PET-MAD-S 1.6 (machine-learned potential) run on Ga5AlSb5As (P3m1) finished: frequency of the lowest Γ-point optical mode (negative values denote imaginary frequencies) = 30.84 1/cm, orientation-averaged phonon thermal conductivity at 300 K = 24.49 W/mK, lattice thermal conductivity κ⊥ (normal to c) at 300 K = 28.20 W/mK, κph ∥ c at 300 K = 17.07 W/mK, average κL at 300 K (isotopically pure) = 24.89 W/mK
WC run on hexagonal KLiS (P6̄m2, no. 187) finished: incompressibility = 28 GPa
PBEsol run on cubic Ta₂CrFe (Fm3̄m, no. 225), +2% isotropic strain within the (001) plane finished: calculated band gap = 0.00 eV
r²SCAN run on monoclinic K₂ZrClI₃Br₂ (Cm, no. 8) (remark: doubtful) finished: directionally averaged hole effective mass (harmonic mean) = 1.240 m_0
r²SCAN run on chalcopyrite CdSnP₂, +4.5% [001]/[100] shear strain finished: strain-induced change in total energy = 6.947 meV atom⁻¹, tangential stress = 1.938 GPa
PBEsol run on hexagonal YRu (P6₃/mmc, no. 194) finished: intrinsic resistivity at 300 K = 7.6 uOhm cm
G0W0+BSE run on ferroelectric LiNbO3 (R3c), +0.5% biaxial strain in the (11-20) plane finished: binding energy of the first direct exciton = 0.700 eV, optical gap (lowest bright exciton) = 5.185 eV, n at 589 nm including e–h interaction = 2.266; vs experiment: unstrained LiNbO3 (R3c): refractive index = 2.29 (at 600 nm)
r²SCAN run on trigonal Mg₂CdO₃ (P3̄m1, no. 164), under 4 GPa pressure finished: (V − V0)/V0 = -2.351 %
HSE06 run on tetragonal Lu₂WO₆ (I4̄2m, no. 121) (remark: without LO-TO splitting) finished: maximum zone-center phonon frequency (no LO-TO splitting) = 1016 1/cm
MACE-MPA-0 (machine-learned potential) run on hexagonal ScInCO (P6₃mc, no. 186) finished: frequency of the lowest Γ-point optical mode (negative values denote imaginary frequencies) = 43.19 1/cm
PBEsol+SOC run on cubic MnGe₄ (Im3̄m, no. 229) finished: calculated band gap = 0.00 eV
PET-OMat-S (machine-learned potential) run on orthorhombic InGaAlAs₃ (Pmm2, no. 25) (remark: without LO-TO splitting) finished: maximum zone-center phonon frequency (no LO-TO splitting) = 347 1/cm
r²SCAN run on triclinic ordered AgTe₀.₂₅S₁.₇₅ (P1, no. 1), +2.4% isotropic strain within the (001) plane finished: lattice constant a = 6.651 Å, length of lattice vector b = 6.756 Å, unit-cell edge length c = 7.816 Å, D_calc = 4.656 g/cm3, ⟨dNN⟩ = 2.318 Å, minimum first-shell coordination distance d_min of Te = 2.350 Å
MVS run on ScTa5 (Cmmm) finished: N(E) within ~0.2 eV of EF = 1.327 states/eV per atom
PET-OMat-S (machine-learned potential) run on hexagonal Hf₃Ru₃BP₂ (P6̄2m, no. 189) finished: incompressibility = 206 GPa
r²SCAN run on wurtzite GaAs finished: volume per atom = 22.7 Å^3/atom; vs experiment: GaAs (F-43m): volume = 22.59 Å³/atom (diffraction)
r²SCAN run on NbAs (I41md), +1% biaxial strain in the (110) plane finished: frequency of the lowest Γ-point optical mode (negative values denote imaginary frequencies) = 144.9 1/cm
rigid-ion Morse (force field) run on cubic Li₂O (Fm3̄m, no. 225), +4.5% [111] uniaxial strain, lateral dimensions fixed finished: strain-induced change in total energy = 10.22 meV atom⁻¹, tension-positive uniaxial stress = 8.354 GPa
LAK run on KNaTl2Si2 (P4mm) (remark: doubtful) finished: N(E) within ~0.2 eV of EF = 0.246 states/eV per atom
PBEsol run on monoclinic CuNbO₃ (C2/m, no. 12), +2% isotropic strain within the (001) plane finished: volume per atom = 14.3 Å^3/atom; vs experiment: unstrained CuNbO3 (C2/m): volume = 13.54 Å³/atom (diffraction)
PBEsol on HSE06 bands+SOC run on 2H-SnS₂ (P3̄m1, no. 164) finished: one-third of the trace of the electron mobility tensor at 300 K = 54.64 cm²/Vs, basal-plane electron mobility at 300 K = 64.48 cm²/Vs, c-axis component of the electron mobility tensor at 300 K = 34.95 cm²/Vs; vs experiment: electron mobility = 50 cm²/(V s) (single crystal), electron mobility = 18 cm²/(V s) (Hall mobility, n-type), electron mobility = 51.5 cm²/(V s) (295 K, Hall mobility, highest value in a review's table)
r²SCAN run on Pd4AuIn (C2/m) finished: N(E) within ~0.2 eV of EF = 0.404 states/eV per atom
r²SCAN run on tetragonal Al₃PAs₂ (I4̄m2, no. 119), -0.8% isotropic strain within the (110) plane finished: frequency of the lowest Γ-point optical mode (negative values denote imaginary frequencies) = 99.66 1/cm, orientation-averaged phonon thermal conductivity at 300 K = 57.73 W/mK, lattice thermal conductivity κ⊥ (normal to c) at 300 K = 64.26 W/mK, average κL at 300 K (isotopically pure) = 57.73 W/mK
PET-MAD-S 1.6+D3(BJ) (machine-learned potential) run on Sr2AlNbO6 (Fm-3m), +1.5% uniaxial strain along [111] finished: strain-induced change in total energy = 2.409 meV atom⁻¹, tension-positive uniaxial stress = 4.377 GPa
MACE-MPA-0 (machine-learned potential) run on KTlS5 (Cm) finished: Hill shear modulus = 4.15 GPa, VRH Young's modulus = 10.33 GPa, polycrystalline Poisson's ratio ν (Hill average) = 0.245, longitudinal wave velocity of the polycrystalline aggregate = 1.985 km/s, shear sound speed (polycrystalline) = 1.153 km/s, θD from the mean sound velocity = 121.6 K
HISS run on hexagonal YPd₂Al₃ (P6/mmm, no. 191), +3% isotropic strain within the (101̄0) plane finished: N(E) within ~0.2 eV of EF = 0.343 states/eV per atom, strain-induced change in total energy = 23.14 meV atom⁻¹, average of the two in-plane principal stresses (tension taken as positive) = 6.647 GPa
PBEsol run on hexagonal ordered Si₀.₅Sn₀.₅ (P6₃mc, no. 186) finished: frequency of the lowest Γ-point optical mode (negative values denote imaginary frequencies) = 34.94 1/cm
DSH run on monoclinic Cs₄Pt₂S₂TeSe (Cm, no. 8) finished: calculated band gap = 2.87 eV
PBEsol run on tetragonal FeRu₃Pt₄ (I4/mmm, no. 139) (remark: not the ground state) finished: shear sound speed (polycrystalline) = 3.067 km/s, θD from the mean sound velocity = 421.7 K
PBEsol run on monoclinic ZnN₆ (C2, no. 5), uniaxial strain ε = +2% along [100] finished: static k value = 5.1
LDA run on C54 RuAl₂, under 8 GPa pressure finished: volume per atom = 12.9 Å^3/atom
r²SCAN run on wurtzite ZnTe (P63mc), -1.2% biaxial strain in the (10-10) plane finished: static k value = 10.0; vs experiment: unstrained ZnTe (F-43m): static permittivity = 10.1 (300 K)